Computed values

InCuS2 [P3m1] (on the lattice of ScCuS2) was studied in GGA-PBEsol (remark: without LO-TO splitting), where its ω_max(Γ) equals 401 1/cm. As measured, unstrained InCuS2 (I-42d) has a highest zone-centre phonon of 328 cm⁻¹ (infrared spectroscopy). Within GGA-PBEsol, In2GaPAs2 [Cm] (+2% biaxial strain in the (001) plane, other dimensions held) is found to have an average nearest-neighbor distance of 2.490 Å, a shortest bond length from Ga to its first coordination sphere of 2.390 Å and a distance from gallium to the furthest atom in its first coordination sphere of 2.521 Å. Br3CsPb [Pnma] was studied in PW91, where its volume per atom equals 39 A^3/atom. In the lab, it shows a volume of 39.83 Å³/atom (diffraction). Within GGA-PBE, auricupride (AuCu3) (+1.6% biaxial strain in the (001) plane, other dimensions held) (remark: doubtful) is found to have an average Fermi velocity of 8.341 10⁵ m/s. Within GGA-PBE, O3ScY [C2/m] (remark: doubtful) is found to have a conduction-band effective mass of 1.78 m_0. Within PBE+D3(BJ), InSbS3 [R3m] (on the lattice of InSbSe3) is found to have an average nearest-neighbor distance of 2.684 Å and an average first-shell bond length around the S site of 2.763 Å. O6OsTc [P4/mmm] (at 8 GPa) was studied in PET-MAD-S 1.6 (machine-learned potential), where its volume per atom equals 13 A^3/atom. Nb2PdPtSi2 [Pmn2_1] (+1% biaxial strain in the (001) plane) was studied in PET-OMat-S (machine-learned potential), where its volume per atom equals 16 A^3/atom.